Simulation summary

1. triclinic Ba₆Al₄(B₆O₁₃)(B₆O₁₄)(BO₃)₂ (P-1, No. 2), on the r2SCAN structure: G0W0 from r2SCAN, plus r2SCAN's shift by spin-orbit coupling calculated least direct gap 7.58 eV
2. tetragonal PbTiO₃ (P4mm, No. 99), on the r2SCAN structure: HSE06 with spin-orbit coupling calculated least direct gap 3.71 eV
3. orthorhombic Ba₃Ho₂P₄S₁₆ (Pbcn, No. 60), on the r2SCAN structure: B3LYP (remark: 4f levels left out) calculated least direct gap 3.82 eV
4. YInO3 (P63cm): PBE0 calculated least direct gap 4.63 eV
5. B1 GdN: PBE0 calculated least direct gap 1.05 eV [experiment: GdN (Fm-3m): smallest direct gap 1.62 eV (film, 30 nm, 300 K, optical absorption)]
6. trigonal Pd₃P₂S₈ (P-3m1, No. 164): PBE0 calculated least direct gap 3.56 eV
7. monoclinic cesium mercury iodide (Cs₂Hg₃I₈) (Cm, No. 8), on the r2SCAN+rVV10 structure: LC-ωPBE calculated least direct gap 7.30 eV
8. orthorhombic cesium gadolinium cadmium selenide (CsGdCdSe₃) (Cmcm, No. 63), on the r2SCAN+rVV10 structure: CAM-B3LYP calculated least direct gap 5.70 eV [experiment: band gap 2.6 eV (single crystal, (010) face)]
9. hexagonal Ba₄Ge₃S₉Cl₂ (P6₃, No. 173), on the r2SCAN+rVV10 structure: B3LYP calculated least direct gap 4.09 eV [experiment: band gap 2.91 eV (hexagonal)]
10. triclinic potassium gold tin sulfide (K₂Au₂SnS₄) (P-1, No. 2): PBE calculated least direct gap 1.88 eV
11. monoclinic CeMoO₄Cl (Pc, No. 7): r2SCAN+rVV10 calculated least direct gap 0.54 eV
12. Eu3Fe5O12 (Ia-3d): HSE06+D3 calculated least direct gap 3.01 eV